First-principles data

compound & space group & method & volume [Å³ per atom] & experimental value \\
\hline
Cs$_2$RbBiF$_6$ & P2$_1$/c & r2SCAN meta-GGA & 23.3 & Cs2RbBiF6 (Fm-3m): volume 22.96 Å³/atom (diffraction) \\
NaAgY2S4 & P2/m & r2SCAN meta-GGA & 22.0 & - \\
Pt$_4$BeZn$_2$ & P4/mmm & r2SCAN meta-GGA & 14.0 & - \\
LiHg$_2$InTe$_4$ & I$\bar{4}$2m & DFT (PBEsol) & 33.4 & - \\
Sc4Re5Al3 & P-6m2 & r2SCAN meta-GGA & 17.4 & - \\
BaGe$_5$ & P6/mmm & DFT (PBEsol) & 22.1 & BaGe5 (Imma): volume 23.24 Å³/atom (293 K, diffraction) \\
Pt$_3$SbP & P4mm & r2SCAN meta-GGA & 18.3 & - \\
Pd$_3$Tl$_2$Se$_2$ & R$\bar{3}$m & r2SCAN meta-GGA & 21.3 & - \\